Computed values

According to PBE, O3-NaScO$_2$ has a density of 3.469 g/cm³, a mean distance to the nearest neighbour of 2.221 Å, a lattice constant a of 3.177 Å, a lattice constant c of 16.41 Å and a mean distance from the Sc site to its 6 nearest neighbours of 2.144 Å. As measured, it has a = 3.166, c = 16.27 Å (diffraction).